DFT results

Q: What does DFT-r2SCAN give for Ti3Co2Au3 (#189) (+3.38% shear, axes [11-20] and [0001])?
A: The calculated Eg is 0.00 eV.

Q: What does DFT-HSE06 give for K2Hf2O5 (#12)?
A: The calculated Eg is 5.17 eV.

Task: estimate the SCAN result for Cd3Y2O6 (#160) (at the lattice parameters of Mg3Y2O6).
Answer: calculated Eg 1.16 eV

Task: estimate the DFT-HSE06 result for ordered CdSnP0.5Sb1.5 (#5) ((001)-plane biaxial strain: -2.4%).
Answer: calculated Eg 0.30 eV

Task: estimate the TPSS result for Hf4WN4 (#87).
Answer: calculated Eg 0.00 eV

Q: What does SOGGA give for K2PdH6 (#225)?
A: The calculated Eg is 3.30 eV.

Task: estimate the r2SCAN+rVV10 result for YSc4N5 (R-3m).
Answer: calculated Eg 0.32 eV

Q: What does r2SCAN+D3(BJ) give for C6H4BBrO2 (#15) ((001) biaxial strain, ε∥ = -2.25%, ε⊥ = 0)?
A: The calculated Eg is 3.84 eV.

Q: What does mBJ give for Ta2O5 (#12) (+2.4% uniaxial strain parallel to [001])?
A: The calculated Eg is 4.68 eV.
Experimentally, unstrained Ta2O5 (Amm2) has a band gap of 4.0 eV (powder, diffuse reflectance).

Q: What does HSE06+D3 give for C3H9ClSn (P21/m)?
A: The calculated Eg is 6.05 eV.

Task: estimate the revTPSS result for ordered ZrW0.5Mo0.5Cr (#12).
Answer: calculated Eg 0.00 eV

Task: estimate the HISS result for Ti3NbC3 (Cmcm).
Answer: calculated Eg 0.00 eV

Q: What does DFT-HSE06 give for ordered In0.75Al0.25P0.375As0.625 (#160)?
A: The calculated Eg is 1.00 eV.

Q: What does PBEsol0 give for ordered Hg0.5Cd0.5Se0.5Te0.5 (#160)?
A: The calculated Eg is 0.64 eV.

Task: estimate the mBJ result for In4SiO8 (#12) (at a pressure of 8 GPa).
Answer: calculated Eg 3.34 eV

Task: estimate the HISS+SOC result for ordered CdHf0.5Zr0.5N2 (#10).
Answer: calculated Eg 3.28 eV